Computed values

rhombohedral Y₂ScInN₄ (R3̄m, no. 166); MACE-MPA-0 (machine-learned potential); mean atomic volume: 13 Å3/atom
Ag2CdTl (Pmm2), -3% uniaxial strain along [100]; DFT-PBEsol; density of states within about 0.2 eV of the Fermi energy: 0.322 states/eV per atom
rhombohedral Na₃LiCl₃I (R3m, no. 160); DFT (LDA); mean atomic volume: 22 Å3/atom
monoclinic CuSn₄AuBi₄ (C2, no. 5), +0.8% biaxial strain in the (001) plane; DFT-PBE; largest Sn–ligand distance in the first coordination shell: 3.405 Å; relative change in the (001) interplanar spacing: -0.694 %
cubic LiCaHgAl (F4̄3m, no. 216); SevenNet-l3i5 (machine-learned potential); lowest zone-center optical phonon frequency (negative if imaginary): 69.85 1/cm
orthorhombic WTiO₄ (Cmmm, no. 65); MACE-MPA-0 (machine-learned potential) (remark: doubtful: it relaxed to a cell whose proportions differ from the given one's by over 8%); arithmetic mean of the Voigt and Reuss shear moduli: 70.24 GPa; E_VRH: 187.6 GPa; νH: 0.335; longitudinal sound velocity vl (polycrystalline): 6.328 km/s; polycrystalline shear wave velocity: 3.150 km/s; ΘD (elastic): 465.4 K
hexagonal SnC (tin monocarbide) (P6₃mc, no. 186); DFT-PBE (remark: doubtful); static dielectric constant ε0: 15
rhombohedral MgO₂ (magnesium dioxide) (R3̄m, no. 166); LAK; calculated bandgap energy: 3.2 eV; vs experimental value: MgO2 (Pa-3): optical gap 4.41 eV (nanostructure, UV-Vis absorption)
orthorhombic TaV₃C₄ (Cmmm, no. 65); DFT-PBE; density of states within about 0.2 eV of the Fermi energy: 0.500 states/eV per atom
hexagonal ReFeAs (P6̄2m, no. 189), at 10 GPa; DFT-PBE; cell length a: 5.847 Å; cell parameter along the c axis: 3.864 Å; crystallographic density Dx: 13.80 g cm⁻³; avg. NN distance rNN: 2.314 Å; shortest center-to-vertex distance in the Fe coordination polyhedron: 2.226 Å; largest Fe–ligand distance in the first coordination shell: 2.865 Å
trigonal GaAlNP (P3m1, no. 156), -2% biaxial strain in the (0001) plane; DFT-PBEsol (remark: without LO-TO splitting); ω_max(Γ): 546 1/cm
tetragonal SnO₂ (stannic oxide) (P4₂/nmc, no. 137); DFT-HSE06; calculated lowest direct band-gap energy E_dir: 2.892 eV; vs experimental value: SnO2 (tetragonal, P42/mnm): band gap 3.6 eV
rhombohedral GeGa₂Te₄ (R3̄m, no. 166), +1.6% biaxial strain in the (0001) plane; rev-vdW-DF2; cell length a: 4.157 Å; cell parameter along the c axis: 38.44 Å; crystallographic density Dx: 6.255 g cm⁻³; avg. NN distance rNN: 2.835 Å; shortest center-to-vertex distance in the Ge coordination polyhedron: 2.929 Å; largest Ge–ligand distance in the first coordination shell: 2.929 Å
trigonal Au₃In₄Sn₂ (P3m1, no. 156); PET-OMat-S (machine-learned potential) (remark: without LO-TO splitting); ω_max(Γ): 125 1/cm
cubic Tl₂SnCl₆ (thallium hexachlorostannate) (Fm3̄m, no. 225), -3.6% biaxial strain in the (001) plane, other dimensions held; DFT-r2SCAN; avg. NN distance rNN: 2.650 Å; shortest center-to-vertex distance in the Cl coordination polyhedron: 2.424 Å; largest Cl–ligand distance in the first coordination shell: 2.446 Å
HfTiSe₂Te₂, sheet; DFT-r2SCAN (remark: doubtful); WF: 5.1 eV
tetragonal Tl₂InSbS₄ (P4̄2m, no. 111); PW91 (remark: doubtful: it includes the strain energy of another functional's geometry); enthalpy of formation: -0.2 eV/atom
ordered GeTe₀.₅Se₀.₅, sheet; DFT (LDA); E_vac − E_VBM: 4.7 eV
monoclinic Ge₅HfN₈ (Pm, no. 6); DFT-PBEsol; calculated bandgap energy: 1.6 eV
GaPO4 (I-4); BLYP; calculated bandgap energy: 4.5 eV; vs experimental value: GaPO4 (P3121): band gap 7.1 eV
tetragonal ZrNbCN (P4/mmm, no. 123); DFT-r2SCAN (remark: without LO-TO splitting); ω_max(Γ): 575 1/cm
monoclinic Si₈C₅Ge₃ (Pm, no. 6), at 10 GPa; DFT (LDA); mean atomic volume: 12 Å3/atom
monoclinic CuInW₂O₈ (P2, no. 3), +2% uniaxial strain along [001]; DFT-PBEsol (remark: doubtful); electron effective mass m*: 2.12 mₑ
tetragonal ordered Sn₀.₅Ge₀.₂₅Si₀.₂₅ (P4̄m2, no. 115); PET-MAD-S 1.6 (machine-learned potential); bulk modulus K: 54 GPa
stannite Cu2MnSnS4 (I-42m), +3% biaxial strain in the (110) plane, other dimensions held; DFT-PBEsol (remark: doubtful); energy difference ΔE with respect to the unstrained lattice: 16.81 meV/atom
hexagonal TiCoGe (P6̄2m, no. 189), +2.4% biaxial strain in the (11-20) plane; DFT-PBE (remark: doubtful); relative change in the (112̄0) interplanar spacing: -2.094 %
monoclinic NaLi₃C₂O₆ (C2/m, no. 12), at 8 GPa; DFT-PBE; calculated lowest direct band-gap energy E_dir: 4.626 eV
trigonal Mo₂SSe₂Te (P3m1, no. 156), +1.5% biaxial strain in the (0001) plane; MACE-MPA-0+D3(BJ) (machine-learned potential); mean atomic volume: 21 Å3/atom
trigonal Cd₃HgS₃Se (P3m1, no. 156), +3.6% shear strain between [1-100] and [11-20]; DFT-PBE; avg. NN distance rNN: 2.591 Å; shortest center-to-vertex distance in the Se coordination polyhedron: 2.667 Å; largest Se–ligand distance in the first coordination shell: 2.695 Å
orthorhombic Hf₂ZrO₆ (Immm, no. 71); DFT-PBE; crystallographic density Dx: 9.079 g cm⁻³; avg. NN distance rNN: 2.205 Å; cell length a: 3.607 Å; cell length b: 5.101 Å; cell parameter along the c axis: 10.82 Å; Zr-site bond length averaged over the 8 nearest neighbours: 2.215 Å
monoclinic WHf₂SiO₈ (Pm, no. 6); DFT-PBEsol; enthalpy of formation: -2.8 eV/atom
SiGe (F-43m), on the lattice of SiSn; GFN1-xTB (tight binding); longitudinal sound velocity vl (polycrystalline): 5.609 km/s; polycrystalline shear wave velocity: 2.946 km/s; ΘD (elastic): 325.1 K